Simulation summary

When Sc2Se3 [R-3, #148] is calculated with PBEsol (remark: without LO-TO splitting), the ω_max(Γ) is 312 1/cm.
We ran PBEsol on Mg3GaO [Pm-3m, #221] (remark: without LO-TO splitting) and found that its ω_max(Γ) is 386 1/cm.
When Sc2Y [I4/mmm, #139] is calculated with r2SCAN (remark: without LO-TO splitting), the ω_max(Γ) is 181 1/cm.
When In4GaP4Sb [R3m] is calculated with PBEsol (remark: without LO-TO splitting), the ω_max(Γ) is 343 1/cm.
We ran PBEsol on Ti3Mo3IrCu [R3, #146] (remark: without LO-TO splitting) and found that its ω_max(Γ) is 337 1/cm.
When Ti3C2 [P-3m1] is calculated with PBEsol (remark: without LO-TO splitting), the ω_max(Γ) is 642 1/cm.
We ran r2SCAN+D3(BJ)-ATM on SrCO3 [R3m, #160] (remark: without LO-TO splitting) and found that its ω_max(Γ) is 1440 1/cm. In experiments on SrCO3 (Pnma), the highest zone-centre phonon is 1546 cm⁻¹ (298 K, Raman spectroscopy).
We ran PBEsol on In3AlN2SbP [Cm, #8] (remark: without LO-TO splitting) and found that its ω_max(Γ) is 648 1/cm.
When SrRuTeO6 [P312, #149] (at a pressure of 20 GPa) is calculated with MACE-MPA-0 (machine-learned potential) (remark: without LO-TO splitting), the ω_max(Γ) is 700 1/cm.
When Rb2MgGeTe4 [I-42m] is calculated with r2SCAN (remark: without LO-TO splitting), the ω_max(Γ) is 265 1/cm.
When NaCuHgGeSSe3 [P1, #1] is calculated with r2SCAN (remark: without LO-TO splitting), the ω_max(Γ) is 353 1/cm.
When D022 NbAl3 [I4/mmm, #139] is calculated with HSE06 (remark: without LO-TO splitting), the ω_max(Γ) is 364 1/cm.